VSn3S8 (P2/m), under uniaxial strain of +1.5% in the [100] direction by PBE+D3(BJ) -> volume per atom 21.2 A^3/atom
rhombohedral B4C by PET-OMat-S (machine-learned potential) -> volume per atom 7.4 A^3/atom
zinc-blende ZnS (F-43m), at 6 GPa by MACE-MPA-0 (machine-learned potential) -> volume per atom 18.8 A^3/atom [measured: ZnS (F-43m) at ambient pressure: volume = 20.51 Å³/atom (diffraction)]
h-BN-type MgO, P = 12 GPa by rigid-ion Morse (force field) -> volume per atom 10.5 A^3/atom [measured: MgO (Fm-3m) at ambient pressure: volume = 9.28 Å³/atom (77 K, diffraction)]
Pt (Fm-3m) by GFN1-xTB (tight binding) -> volume per atom 17.3 A^3/atom [measured: volume = 15.09 Å³/atom (diffraction)]
GeSb2Se2Te2 (Imm2), P = 2 GPa by DFT (PBEsol) -> volume per atom 27.4 A^3/atom
ordered Mg0.5Zn0.5O (P-4m2), ε_biax = -0.5% in the (001) plane by PET-MAD-S 1.6 (machine-learned potential) -> volume per atom 11.8 A^3/atom
ordered Mg0.5Zn0.5Se0.5Te0.5 (Pmm2), ε_biax = +1.5% in the (001) plane by r2SCAN meta-GGA -> volume per atom 27.9 A^3/atom